* Sc3CoRuNi [I4/mmm]: PBEsol bulk modulus K 136 GPa
* CrMoNi8 [P4/m, no. 83]: PBEsol bulk modulus K 252 GPa
* PtPdSi [F-43m]: PET-OMAD-S (machine-learned potential) bulk modulus K 197 GPa
* MgSe [Cmc21]: PET-OMAD-S (machine-learned potential) bulk modulus K 49 GPa; vs observed: MgSe (Fm-3m): bulk modulus = 62.8 GPa (powder, energy-dispersive X-ray diffraction under pressure)
* YScS3 [C2/m, no. 12]: PET-OMAD-S+D3(BJ) (machine-learned potential) bulk modulus K 44 GPa
* Na5BiF8 [C2/m, no. 12]: SevenNet-0 (machine-learned potential) bulk modulus K 31 GPa
* SrCuSn [P63/mmc, no. 194]: PBEsol bulk modulus K 47 GPa
* WPt2Al [P4/mmm, no. 123]: r2SCAN bulk modulus K 259 GPa
* TaNbAsN [Pmm2, no. 25]: PET-OMAD-S (machine-learned potential) bulk modulus K 233 GPa
* ordered ZnGe0.5Si0.5Sb0.5As1.5 [P1, no. 1]: PBEsol bulk modulus K 66 GPa
* Y2PtAu [P4/mmm, no. 123]: PET-OMat-S (machine-learned potential) bulk modulus K 93 GPa
* Mg4MnSe2Te3 [Imm2, no. 44]: PBEsol (remark: not the ground state) bulk modulus K 42 GPa
* ordered ZrW0.5Mo0.5 [P4mm, no. 99]: PBEsol bulk modulus K 152 GPa
* Ga6Se5S [Cm, no. 8]: rVV10 (remark: doubtful: it relaxed to a cell whose proportions differ from the given one's by over 8%) bulk modulus K 32 GPa
* Hf4SnC2As [P-6m2, no. 187]: PBEsol bulk modulus K 163 GPa
* MgTaGe [P4/nmm, no. 129]: PBEsol bulk modulus K 105 GPa
* InGaSb2 [I-42d]: PET-MAD-S 1.6 (machine-learned potential) bulk modulus K 45 GPa
* IrPd [P-6m2]: PBEsol bulk modulus K 293 GPa
* ordered Na0.5Li0.5AuF4 [C2/m, no. 12]: PBEsol bulk modulus K 28 GPa
* ordered RbTa0.5Nb0.5O3 [Imm2, no. 44]: PBEsol bulk modulus K 124 GPa
* ZrSn3TeSe7 [Pm, no. 6]: r2SCAN+rVV10 bulk modulus K 29 GPa
* ordered Ta0.5Nb0.5V2 [F-43m, no. 216]: PET-OMat-S (machine-learned potential) bulk modulus K 176 GPa
* VWRhNi [Pmmm, no. 47]: PBEsol bulk modulus K 274 GPa
* ordered In0.6Al0.4P [I-4m2, no. 119]: PBEsol bulk modulus K 75 GPa